galena (lead sulfide) (space group Fm3̄m, cubic) / DFT-LDA / volume: 24.9 Å³/atom; vs observed: volume = 25.86 Å³/atom (120 K, diffraction)
α-germanium telluride (space group R3m, rhombohedral), (112̄0) biaxial strain, ε = +2% / RPBE / volume: 30.3 Å³/atom; vs observed: unstrained GeTe (Fm-3m): volume = 26.81 Å³/atom (diffraction)
zinc-blende indium phosphide, uniaxial [111] strain of +1% / DFT (PBEsol) / volume: 25.5 Å³/atom; vs observed: unstrained InP (F-43m): volume = 25.27 Å³/atom (diffraction)
AuCu3-type LaTl₃ / DFT (PBEsol) / volume: 27.5 Å³/atom
fluorite cadmium fluoride / WC / volume: 13.0 Å³/atom; vs observed: volume = 13.03 Å³/atom (diffraction)
zinc-blende AlP (space group F-43m), -2% uniaxial strain along [001] / DFT (PBE) / volume: 20.8 Å³/atom
rock-salt YS (space group Fm-3m), -0.8% biaxial strain in the (001) plane / PET-OMAD-S (machine-learned potential) / volume: 20.0 Å³/atom; vs observed: unstrained YS (Fm-3m): volume = 20.65 Å³/atom (diffraction)
intermetallic TiAl₂ (space group P3̄m1, trigonal) / DFT (PBE) / volume: 16.7 Å³/atom; vs observed: TiAl2 (Cmmm): volume = 16.09 Å³/atom (diffraction)
LaAuGe (lanthanum gold germanide) (space group P6₃mc, hexagonal) / DFT (PBEsol) / volume: 23.0 Å³/atom; vs observed: volume = 23.45 Å³/atom (diffraction)
CdHgS₂ (cadmium mercury sulfide) (space group P3m1, trigonal), under an applied pressure of 2 GPa / DFT-LDA / volume: 23.8 Å³/atom
omega-phase titanium, uniaxial [11̄00] strain of +1% / GFN1-xTB (tight binding) / volume: 18.3 Å³/atom; vs observed: unstrained Ti (P63/mmc): volume = 17.64 Å³/atom (diffraction)
AlB2-type TiB2 (space group P6/mmm) / DFT (PBE) / volume: 8.6 Å³/atom; vs observed: volume = 8.59 Å³/atom (diffraction)